{"formula": "LuAuS2", "sg": "P6_3/mmc, #194", "xc": "r²SCAN", "shear modulus G [GPa]": 15, "E [GPa]": 41}
{"formula": "Ag2MgGeSe4", "sg": "I-4, #82", "xc": "r2SCANh", "net magnetization [Bohr magnetons per atom]": 0.0}
{"formula": "Sc5NbRu6", "sg": "Immm, #71", "xc": "r²SCAN", "volumetric mass density [g/cm^3]": 7.91, "formation energy ΔEcp relative to the most competing phases [meV atom⁻¹]": -4, "E_coh [eV atom⁻¹]": 5.96, "density of states at the Fermi energy [per eV per atom]": 0.56}
{"formula": "titanium trisulfide (TiS3)", "sg": "P2_1/m, #11", "case": "(102) surface plane", "xc": "r2SCAN+D4", "E_surf [J/m²]": 0.3}
{"formula": "Sr2CoScAsO3", "sg": "P4/nmm, #129", "xc": "r²SCAN", "compression modulus [GPa]": 101}
{"formula": "LaPt5", "sg": "P6/mmm, #191", "case": "start: r²SCAN", "xc": "G₀W₀@r2SCAN", "G0W0 electron lifetime at 2 eV [fs]": 12.0, "electron inelastic mean free path λ at 2 eV in the G0W0 approximation [nm]": 3.6, "inelastic lifetime τ of 2 eV holes in the G0W0 approximation [fs]": 4.9, "G0W0 hole inelastic mean free path at 2 eV [nm]": 1.1, "electron inelastic mean free path λ at 5 eV in the G0W0 approximation [nm]": 1.5}
{"formula": "pseudobrookite-type Ga2TiO5 (023) surface", "xc": "r2SCAN+rVV10", "E_surf [J/m²]": 1.2}
{"formula": "phenacite-type germanium(IV) nitride", "xc": "r²SCAN", "lattice thermal conductivity along the most conductive direction at room temperature (BTE, r2SCAN) [W/(m K)]": 104.31}
{"formula": "Ti8ON3 (101) surface", "sg": "P2/m, #10", "xc": "r²SCAN", "electron work function [eV]": 3.6}
{"formula": "ordered BeSnAs0.5P1.5", "sg": "C2, #5", "xc": "Boltzmann equation in r2SCAN+rVV10", "relative coherence contribution to the lattice thermal conductivity at room temperature (BTE, r2SCAN) [%]": 0.16, "κL,max/κL,min at room temperature (r2SCAN, BTE)": 1.12, "lowest directional κL at room temperature (r2SCAN, phonon BTE) [W/(m K)]": 27.15, "mean phonon Γ/ω at room temperature (r2SCAN BTE) [%]": 0.35, "directionally averaged lattice thermal conductivity κL at room temperature from the r2SCAN phonon BTE [W/(m K)]": 28.41}
{"formula": "ZnV2O4", "sg": "Fd-3m", "xc": "r²SCAN", "atomic volume [A^3/atom]": 10, "experiment": "volume 10.62 Å³/atom (diffraction)"}
{"formula": "Ti2Sn3", "sg": "P4/m", "xc": "r2SCAN, from the Fermi surface", "mean intraband plasma frequency [eV]": 1.92}
{"formula": "CaCu4Al8", "sg": "I4/mmm, #139", "xc": "r²SCAN", "phonon-limited resistivity at room temperature along the most conductive direction (r2SCAN, with any spin-orbit correction) [μΩ cm]": 9.91}
{"formula": "DyB2C2", "sg": "P4/mbm, #127", "xc": "PBEsol", "compression modulus [GPa]": 192}
{"formula": "KBa2O (010) surface", "sg": "Cmme, #67", "xc": "r2SCAN+rVV10", "E_surf [J/m²]": 0.2}
{"formula": "Sr7Bi3O2", "sg": "I4/mmm, #139", "xc": "phonons alone in r2SCAN, at 300 K", "electronic mean free path ℓ at room temperature calculated with r²SCAN [nm]": 7.6}